Crystal  Space group  Case  experiment  Theory  Remark  Result
Ga (elemental gallium)  Cmcm  (110) surface, t$_{film}$ = 7.9 Å  Ga (A11, Cmce): work function = 4.16 eV (photoelectric)  SOGGA  doubtful  work function 3.88 eV
HfN$_{5}$Y$_{4}$(110) slab  I4/m  t$_{film}$ = 10.7 Å  -  PET-OMAD-S (machine-learned potential)  -  surface energy 1.74 J/m2
PdSbSe  P2$_{1}$3  -  a = 6.324 Å (diffraction)  DFT-r2SCAN  -  lattice constant a 6.389 Å
La$_{3}$N$_{6}$W$_{2}$  I4/mmm  -  -  DFT-PBEsol  -  volume 14.2 Å³/atom
Br$_{3}$F$_{4}$IRb$_{4}$  Amm2  -  -  DFT-PBEsol  -  hole mass (harmonic mean over directions) 1.872 m_e; energy of mixing from RbIF and RbBrF in the I4/mmm structure -3.822 meV/atom
YScGa  P4/nmm  neutral Ga-on-Y antisite, 24-atom cell, from the pure elements  -  DFT-r2SCAN  -  formation energy 1.27 eV
O$_{4}$WZn$_{2}$(001) slab  C2/c  t$_{film}$ = 8.7 Å  -  DFT-r2SCAN  doubtful: the cells may differ in a second way, such as a distortion that only some of them made, so their differences needn't come from the stated change  electron affinity 3.52 eV
Co$_{3}$Sc$_{2}$Si  P6$_{3}$/mmc  Ge at the Si position (GeSi), site fraction 1/6  -  r²SCAN+rVV10  -  substitution energy 0.56 eV
CaSc$_{2}$Zn$_{9}$  C2/m  -  -  BLYP  -  computed band gap 0.00 eV
ordered Al$_{0.8}$Ga$_{0.2}$P$_{0.6}$As$_{0.4}$(010) slab  Cm  t$_{film}$ = 3.9 Å  -  DFT-HSE06  -  ionization energy 6.31 eV
B1 lead monoselenide  -  Ti at the Pb position (TiPb), site fraction 1/16  undoped PbSe (Fm-3m): band gap = 0.28 eV (300 K)  RS-DDH  -  computed widest gap near the Fermi level 0.818 eV
ZrS$_{3}$ (zirconium trisulphide)  P2$_{1}$/m  Pb at the Zr position (PbZr), site fraction 1/8  -  DD-r²SCANH  -  computed gap between filled and empty levels 1.084 eV; net spin moment of the cell 2 μB; largest spin moment on one atom 0.280 μB
Cs2HOCl  P21/m  -  -  DFT-HSE06  -  lattice constant a 7.077 Å; lattice constant b 4.738 Å; lattice constant c 9.202 Å; density 3.588 g/cm³; mean distance to the nearest neighbour 2.236 Å; β of the conventional cell 107.3 °
InTa$_{4}$(100) slab  C2/m  t$_{film}$ = 13.5 Å  -  DFT-r2SCAN  -  work function 4.25 eV
Ba$_{2}$Ga$_{2}$Pd  -  (001)-oriented film, ~11 Å thick, indexed on the ordered crystal's axes  -  DFT-PBEsol  -  density of states within about 0.2 eV of the Fermi level 0.794 states/eV per atom
CoPd$_{2}$PtSe$_{6}$  R$\bar{3}$  -  -  PET-OMat-S (machine-learned potential)  -  formation energy -0.24 eV/atom
ordered Mg$_{0.4}$Zn$_{0.6}$Se$_{0.4}$Te$_{0.6}$(11$\bar{2}$0) slab  R3m  t$_{film}$ = 4.3 Å  -  HISS+SOC  -  electron affinity 2.95 eV
Ru2NiAgAl6  C2  Hg substituting for Al (site 4 of 6), 1 in 18  -  DFT-HSE06  -  density of states within about 0.4 eV of the Fermi level 0.178 states/eV per atom
ordered In$_{0.875}$Ga$_{0.125}$P  Fmm2  Sn at the In position (SnIn) (site 1 of 3), site fraction 1/14  -  AM05  -  computed widest gap near the Fermi level 0.426 eV; computed gap between filled and empty levels 0.000 eV
Al$_{4}$ScTi$_{2}$  I4/mmm  Hf at the Ti position (HfTi), site fraction 1/8  -  DFT-r2SCAN  -  density of states within about 0.4 eV of the Fermi level 0.808 states/eV per atom
As$_{2}$Pd$_{8}$Pt  C2/m  -  -  MACE-MPA-0 (machine-learned potential)  -  lowest optical phonon at the zone centre (negative if imaginary) 52.54 cm⁻¹
Y2PtZn5  P21/m  -  -  DFT-HSE06  -  density of states within about 0.4 eV of the Fermi level 0.409 states/eV per atom
Y4SiSeS2  P2/m  -  -  LAK  -  density of states within about 0.4 eV of the Fermi level 0.319 states/eV per atom
Cr2ZrS4  C2/m  (001) surface, 10.8 Å film  -  DFT-r2SCAN  -  work function 4.46 eV
NiSiP2  P3m1  Sn substituting for Si, 25% Sn  -  vdW-DF-cx  -  density of states within about 0.4 eV of the Fermi level 0.379 states/eV per atom
Cs4Fe2O5  C2/c  Zn substituting for Fe, 1 in 8  -  DFT-r2SCAN  not the ground state  substitution energy 0.86 eV
Br$_{6}$MnV$_{2}$  C2/m  nanosheet, 1-layer slab  -  DFT-HSE06  not the ground state  largest spin moment on one atom 4.665 μB
scheelite-type BaWO4  I41/a  -  -  PBEsol+SOC  -  computed widest gap near the Fermi level 4.727 eV; computed gap between filled and empty levels 4.727 eV
La$_{6}$SbSn  P4/mmm  neutral Sb vacancy (VSb), 32-atom host supercell, chemical potentials taken from the elemental phases  -  r²SCAN+SOC  doubtful: it includes the strain energy of another functional's geometry  formation energy 4.37 eV
Ti8In  I4/mmm  (100) surface, 17.7 Å film  -  DFT-r2SCAN  -  work function 3.22 eV
lautite (CuAsS)  Pnma  Sn substituting for As, 1 in 16  -  BLYP  -  density of states within about 0.4 eV of the Fermi level 0.145 states/eV per atom
AgCuF$_{3}$  Pnma  -  -  DFT-PBEsol  doubtful: the cells may differ in a second way, such as a distortion that only some of them made, so their differences needn't come from the stated change  shortest distance between two atoms 2.003 Å